DFT results

r2SCAN gives rocksalt LiBr (+5.4% shear deformation between [001] and [110]) a lowest ω_opt(Γ) (< 0 if imaginary) of 155.7 cm-1, an average high-frequency dielectric constant of 3.218 and a direction-averaged n(0) of 1.794. Experimentally, unstrained LiBr (Fm-3m) has an electronic permittivity of 3.16 (293 K). Experimentally, unstrained LiBr (cubic, Fm-3m) has a refractive index of 1.784 (at 589 nm).
PBE gives trigonal Ca3SiSe in P3m1, no. 156 a theoretical density of 2.599 g/cm3, an avg. NN distance r_NN of 2.968 Å, a unit-cell edge length a of 4.712 Å, a c of 7.552 Å and an average distance from the Ca site to its 10 nearest neighbors of 3.306 Å.
LDA predicts that monoclinic PtSn2S5Se in Cm, no. 8 (remark: doubtful: the k-points may have missed a band edge, or a crossing of bands) has a conduction-band effective mass of 0.66 m_0.
PBE0@PBE predicts that rhombohedral ordered Ge1.5Si1.5N4 in R3, no. 146 ((0001) biaxial strain, ε = +1.5%) has a calculated band gap of 4.63 eV.